First-principles data

Fe4Al3 in I4/mmm by LDA → density of states within about 0.2 eV of the Fermi energy 0.536 states/eV per atom, DOS spin polarization near EF -10.37 %, largest local spin magnetic moment μ_spin 2.382 Bohr magnetons
Co2Fe3 in C2/m, +2.4% biaxial strain in the (001) plane, other dimensions held by HSE06 → density of states within about 0.2 eV of the Fermi energy 0.260 states/eV per atom, DOS spin polarization near EF -9.47 %, largest local spin magnetic moment μ_spin 3.157 Bohr magnetons, energy relative to the unstrained structure 16.19 meV atom⁻¹, mean biaxial stress (tension positive) 8.465 GPa
rock-salt MgSe in Fm-3m by LDA → average volume per atom 20 Å³/atom
HgNi in Pm-3m, (001)-plane biaxial strain: -2.25%, cell clamped out of plane by PET-MAD-S 1.6 (machine-learned potential) (remark: without LO-TO splitting) → highest optical phonon frequency at Γ 201 cm-1
Sn2ZrS2Se4 in P-3m1 by r2SCAN → theoretical Eg^dir 1.213 eV
phenacite-type germanium(IV) nitride, -1% equibiaxial strain in (10-10) by M05-2X → theoretical Eg^dir 7.223 eV
Li2BaHfO4 in I-42m by PBEsol+U → compression modulus 75 GPa
Co5Ni in P4/mmm by PBEsol → compression modulus 245 GPa
In2Sc3P3N2 in C2/m by r2SCAN → formation energy per atom -0.9 eV per atom
CuGa2PSe2 in I-4m2 by r2SCAN → electron band mass 0.09 m_0
MoSi2-type Ti2Pd in I4/mmm by r²SCAN+SOC → theoretical bandgap energy 0.0 eV
ordered In0.2Al0.8Sb in I-4m2 by PBEsol → formation energy per atom -0.1 eV per atom
GaAl3N4 in P-43m, -0.75% biaxial strain in the (111) plane by B3LYP → theoretical bandgap energy 5.3 eV; vs expt.: GaAl3N4 (alloy, P63mc): band gap = 5.2 eV (film, doped, 295 K, photoluminescence)
ScAl2N3 in Cmc2_1 by PBEsol → lowest zone-center optical phonon frequency (negative if imaginary) 107.2 cm-1, isotropic average of the lattice thermal conductivity tensor at room temperature 59.85 W/mK, average lattice thermal conductivity of the isotopically pure crystal at room temperature 59.88 W/mK
PdNi2Ga in P4/mmm by BLYP → average volume per atom 14 Å³/atom
ZrTaGaC in P-3m1 by MACE-MPA-0 (machine-learned potential) → compression modulus 148 GPa
CaBiS2Br in C2/m, (010)-plane biaxial strain: +3%, cell clamped out of plane by r2SCAN → lowest zone-center optical phonon frequency (negative if imaginary) 29.26 cm-1, ⟨ε∞⟩ 5.283, long-wavelength index of refraction (isotropic average) 2.298
In6P3AsSb2 in P3m1 by PBEsol → compression modulus 54 GPa
RbBiTe2 in R-3m by PBEsol → electron band mass 0.14 m_0
CsKPdBr4 in I-4m2 by r2SCAN → electron band mass 1.07 m_0
KHTe in P2_1/m by HSE06 → theoretical bandgap energy 3.4 eV
RbMg4P2As in P4/mmm by sX-LDA → theoretical bandgap energy 1.4 eV
Y2ZrTaAs2 in Immm by r2SCAN → theoretical bandgap energy 0.0 eV
MgZrNi2 in Fm-3m by r2SCAN → average volume per atom 15 Å³/atom
Y2ScAg3O6 in C2/m by PBEsol → average volume per atom 15 Å³/atom
Ti2InN in R3m by LAK → theoretical bandgap energy 0.0 eV; vs expt.: Ti2InN (Cr2AlC type, P63/mmc): band gap = 0 eV (a metal, no gap)
Sc4NiPt3Sb4 in P-43m by PBEsol → average volume per atom 20 Å³/atom
Ca2AlNbO6 in I4/m by r2SCAN → formation energy per atom -3.3 eV per atom
B2 PdCu in Pm-3m, -1.5% biaxial strain in the (111) plane by HISS (remark: without LO-TO splitting) → highest optical phonon frequency at Γ 227 cm-1
InGa3P2Sb2 in P-4m2 by r2SCAN → compression modulus 64 GPa
Ge9Si in I-4 by LDA → formation energy per atom 0.0 eV per atom
tetragonal PbTiO3 in P4mm, -2.4% uniaxial strain along [100] by r2SCAN (remark: doubtful: two programs disagree under PBEsol) → lattice constant c 4.546 angstrom; vs expt.: unstrained PbTiO3 (tetragonal perovskite, P4mm): a = 3.902, c = 4.143 Å